Mg3CdTe4 (I-42m) by r²SCAN → high-frequency dielectric constant ε∞ (r2SCAN) 5.47
ZnK2S2 (Ibam), (130) slab by r²SCAN → surface formation energy 0.30 J/m^2
RbHf6Ti9C12O6 (P-31m) by r²SCAN → formation energy per atom -1.66 eV per atom
Cr3Si-type PtMo3 by r²SCAN → atomic volume 15.5 Å^3/atom; vs experimental value: volume = 15.50 Å³/atom (diffraction)
barium divanadate (Ba2V2O7) (P-1), (010) slab by HSE06, as a correction to r²SCAN → HSE06 electron affinity 2.63 eV, HSE06 depth of the valence band maximum below the vacuum level 7.88 eV
Mg2PtAu (P4/mmm) by r²SCAN → atomic volume 16.4 Å^3/atom
β-HfB2O5 by r²SCAN → density 6.85 g/cc, energy relative to competing phases -24 meV atom⁻¹, cohesive energy (E_coh) 7.16 eV per atom
TaThGaBaN3 (Cmcm) by r²SCAN → net magnetic moment μ 0.00 μ_B/atom